DFT results

defect chalcopyrite HgGa2Se4 (#82) | HSE06@PBE | calculated bandgap 1.80 eV [measured: band gap = 1.95 eV]